Computed values

When N6Sc5Y [#12] is calculated with DFT-r2SCAN, the bulk modulus B is 203 GPa.

When ZrTiO4 [C2/m] is calculated with DFT-r2SCAN, the bulk modulus B is 176 GPa. As measured, ZrTiO4 (columbite-type (alpha-PbO2), disordered cations, Pbcn) has a bulk modulus of 144 GPa (ceramic, 300 K, high-pressure x-ray diffraction).

We ran r²SCAN+rVV10 on AgZn2InSe4 [Pmn21] and found that its bulk modulus B is 60 GPa.

When CuO20V8 [#38] is calculated with DFT-r2SCAN, the bulk modulus B is 52 GPa.

When K2O8V3 fresnoite is calculated with r²SCAN+U, the bulk modulus B is 42 GPa.

When Mo7Ni3O20 [#65] is calculated with r²SCAN+U, the bulk modulus B is 207 GPa.

When V2SiO4 [Fddd] is calculated with DFT-r2SCAN, the bulk modulus B is 148 GPa.

We ran DFT-r2SCAN on TlAsO3 [P21] and found that its bulk modulus B is 17 GPa.

We ran DFT-r2SCAN on La2O11Si3Th [#201] and found that its bulk modulus B is 179 GPa.

We ran DFT-r2SCAN on B2BeO4 [#108] and found that its bulk modulus B is 72 GPa.

When N3O3Sc4Ti2 [#164] is calculated with DFT-r2SCAN, the bulk modulus B is 221 GPa.

We ran r²SCAN+U on CrV3O7 [P-1] and found that its bulk modulus B is 219 GPa.